1. GaAs, doped with 10^18.85 cm⁻³ Be, grown at 1000 °C with anion share 0.15: VASP (PBEsol with hybrid band edges) log₁₀ of the free-hole density n$_h$ in cm⁻³ 18.85, log10 of the number of compensating elementary charges per cm³ 14.98, decimal logarithm of the solubility in atoms per cubic centimetre 19.89, chemical-potential supersaturation -0.530 eV
2. MnCu$_5$Be$_2$ (P4/mmm, no. 123): r²SCAN cell volume per atom 11.0 Å3/atom
3. ThTcRuP$_2$ (001) surface (I-4m2, no. 119): the study of adsorption in BEEF-vdW (on RPBE's structures) BEEF-vdW ensemble uncertainty in the N adsorption energy 0.23 eV
4. uranyl molybdate (P2$_1$/m, no. 11): r2SCAN+rVV10 enthalpy of formation -2.60 eV per atom [experimental value: UMoO6 (P21/c): formation enthalpy -1972 kJ/mol (give or take 0.017, at 298 K, by scanning calorimetry of its decomposition)]
5. Ba$_2$PtGe$_3$ (30-31) surface (P6/mmm, no. 191): r²SCAN surface energy per unit area 0.76 J/m2
6. U$_2$CoSb$_4$ (P-4m2, no. 115): r²SCAN net spin moment 0.00 μB per atom [experimental value: UCo0.5Sb2 (alloy, P4/nmm): saturation moment per atom 0.3171 μB (1.9 K, spontaneous magnetization along the easy axis)]
7. HgAl8As9 (I-4m2): r²SCAN enthalpy of formation -0.49 eV per atom
8. CsInSiO$_4$ (010) surface (Imm2, no. 44): band alignment in G0W0 (on r2SCAN's bands) G₀W₀ ionisation potential (IP) 8.84 eV, EA (G0W0, most stable surface) 3.20 eV
9. Ba$_3$Si$_4$ (Immm, no. 71): PBE enthalpy of formation -0.42 eV per atom [experimental value: Ba3Si4 (P42/mnm): formation enthalpy -354.9 kJ/mol (powder, Knudsen effusion vapour pressures)]
10. InP containing 1×10¹⁴ Cd atoms/cm³ and strained by +0.52%: VASP (r2SCAN) (remark: the next with an even envelope) energy difference between the ground state and the next level 24.4 meV
11. LaRhIn (P-62m): r²SCAN enthalpy of formation -0.81 eV per atom
12. Pt/Rh(111), 160 °C, 100 Pa: RPBE lowest swap energy with the first subsurface layer 0.44 eV, O + H reaction barrier 0.83 eV, OH + H reaction barrier 0.23 eV
13. Tl3AsSe4 (I-43m): HSE06 computed minimum direct band gap 1.50 eV
14. Si: the Si(001) surface with 1 N, 2 O and 2 H added, structure 31ceb5: r²SCAN E − E$_{start}$ -4.98 eV
15. AlMo$_6$S$_8$ (P1, no. 1): r²SCAN computed bandgap energy 0.00 eV
16. K$_2$Cu$_9$S$_7$ (Imm2, no. 44): r²SCAN net spin moment 0.00 μB per atom
17. Cs2Pt5GaP2 (P4/mmm): r2SCAN+rVV10 net spin moment 0.00 μB per atom
18. GaN: GaN with 1 F, 1 O and 2 H added, and 1 Ga and 1 N removed, in charge state −1, structure 60b5c7: our DFT code (PBEsol) E − E$_{start}$ -0.57 eV
19. Cs$_4$Sb$_2$O$_5$ (Amm2, no. 38): r²SCAN enthalpy of formation -1.59 eV per atom
20. Ca$_2$P$_2$Se$_6$ (R-3, no. 148): r²SCAN enthalpy of formation -1.02 eV per atom
21. VMo3S7 (R3): r²SCAN cell volume per atom 18.3 Å3/atom
22. CdTe:Na ([Na] = 10^20.7 cm⁻³, growth temperature 600 °C, anion share 1): VASP (PBEsol) log₁₀ of the free-hole density n$_h$ in cm⁻³ 19.12
23. 4H-SiC crystal grown at 2200 °C (anion share 1) with Al incorporated at 10^16.5 cm⁻³: VASP (PBEsol) log₁₀ of the free-hole density n$_h$ in cm⁻³ 16.34, acceptor ionization energy 0.160 eV, decimal logarithm of the solubility in atoms per cubic centimetre 20.70, chemical-potential supersaturation -2.57 eV
24. Cd$_3$Te$_2$Cl$_2$ (I2$_1$3, no. 199): r2SCAN+rVV10 density 5.55 g/cm³, ΔE vs. competing phases 75 meV/atom, atomisation energy per atom 2.49 eV per atom